CaCo<sub>2</sub>S<sub>4</sub> (calcium cobalt sulfide) [Fd-3m] by LDA => volume 17 Å³/atom
PdSeS [P2<sub>1</sub>3] by r²SCAN => volume 19 Å³/atom
V<sub>4</sub>Fe<sub>4</sub>BiAs<sub>3</sub> (vanadium iron bismuth arsenide) [P-43m] by PBEsol => volume 14 Å³/atom
HfTiO<sub>4</sub> (hafnium titanate) [Pc] by MACE-MPA-0 (machine-learned potential) => volume 11 Å³/atom
Sn<sub>6</sub>Ge<sub>3</sub>Pb<sub>2</sub>Si [C2] by PBE => volume 33 Å³/atom
In<sub>2</sub>Te<sub>5</sub> (diindium pentatelluride) [Cmc2<sub>1</sub>] by rev-vdW-DF2 => volume 35 Å³/atom; vs experiment: In2Te5 (C2/c): volume 35.19 Å³/atom (diffraction)
ScBN<sub>2</sub> [P3m1] by PBEsol => volume 10 Å³/atom
intermetallic Au<sub>5</sub>CuSn<sub>6</sub> [C2/m] by PBEsol => volume 22 Å³/atom
AlGa<sub>2</sub>As<sub>3</sub> (aluminum gallium arsenide) [Cm] by SevenNet-0+D3(BJ) (machine-learned potential) => volume 23 Å³/atom
TiVSi<sub>4</sub> (titanium vanadium silicide) [F222] by LDA => volume 13 Å³/atom
hcp elemental magnesium by LDA => volume 22 Å³/atom; vs experiment: volume 23.24 Å³/atom (diffraction)
Al2In2AsSb3 [Cmm2] by r²SCAN => volume 30 Å³/atom